* Mo₃RuIrPt [Amm2, No. 38], -2.4% uniaxial deformation along [001]: DFT (r2SCAN) volume 14.8 Å3/atom
* Li<sub>2</sub>SOH<sub>2</sub> [No. 1], P1 ordering, 58% unlike pairs: MACE-MPA-0 (machine-learned potential) E<sub>form</sub> -1.19 eV atom⁻¹
* Na<sub>2</sub>CdBr<sub>4</sub> [No. 65], uniaxial [001] strain of -2.25%: DFT (PBEsol) E<sub>onset</sub> (α = 10 μm⁻¹) 4.196 eV, spectral reflectance at 589 nm 10.91 %, 589 nm refractive index 1.987, absorption index k at 589 nm 0.000, 193 nm refractive index 2.420, absorption index k at 193 nm 1.283
* Ta<sub>5</sub>Pd [No. 123]: DFT (r2SCAN) volume 17.6 Å3/atom
* TaIr [Pmma]: DFT (r2SCAN) unit-cell parameter a 13.79 angstrom, unit-cell parameter b 2.857 angstrom, cell length c 4.827 angstrom, density 19.55 g/cm³, average nearest-neighbor distance 2.765 angstrom [measured: a = 13.661, b = 2.83, c = 4.803 Å (diffraction, on the paper's own axes)]
* caesium manganese chloride [No. 221]: DFT (r2SCAN) orientationally averaged effective hole mass (harmonic average) 1.282 m_0, max. atomic spin moment m<sub>s</sub> 4.491 μB
* BaAuAg [No. 12]: SevenNet-l3i5 (machine-learned potential) compression modulus 40 GPa
* MgCdZnHgTe<sub>4</sub> [No. 25], uniaxial [010] strain of +1%: PBEsol+D3 computed bandgap energy 0.71 eV
* CsKNa2Zn4P4 [I4mm]: DFT (PBEsol) volume 22.5 Å3/atom
* C<sub>6</sub>H<sub>6</sub>AlIO<sub>2</sub> [No. 2], 2 GPa: r²SCAN+D3(BJ) volume 10.8 Å3/atom
* URhAl [No. 189], uniaxial [0001] strain of +0.75%: hybrid DFT (HSE06) magnetic moment 0.75 Bohr magnetons per atom [measured: URhAl (P-62m): net moment 0.35 μB/atom (at 2 K, by magnetometry, on a single crystal)]
* NiIn<sub>5</sub> [No. 123]: DFT (PBEsol) E<sub>form</sub> 0.00 eV atom⁻¹